First-principles data

DFT-PBE gives Ca2SSe (P-6m2, no. 187) an average volume per atom of 30.4 Å^3/atom. GFN1-xTB (tight binding) gives Si5GeN8 (Pm, no. 6) (-1.5% uniaxial deformation along [100]) an average volume per atom of 11.5 Å^3/atom. DFT-PBEsol predicts that AlFeLa2O6 (R-3, no. 148) (ε = -4.5% along [0001], all other strain components zero) (remark: doubtful) has a magnetic moment of 0.10 μB per atom. DFT-r2SCAN predicts that rock-salt cesium hydride has a theoretical VBM–CBM gap of 2.67 eV. As measured, it has a band gap of 4.4 eV (at zero pressure). DFT-PBEsol gives O3-lithium nickel oxide (remark: doubtful) an avg. Fermi velocity v_F of 1.832 10⁵ m/s. DFT-HSE06 predicts that titanium dioxide (TiO2) (P42/nmc, no. 137) has a theoretical minimum direct energy gap of 4.058 eV. Experimentally, TiO2 (anatase, I41/amd) has a smallest direct gap of 3.98 eV (experiment quoted from earlier work). optB88-vdW gives sodium sulfate-III a hole conductivity effective mass (directional harmonic mean) of 3.611 mₑ. DFT-PBE gives RbErFe4As4 (Cmmm) an E_form of -0.29 eV atom⁻¹.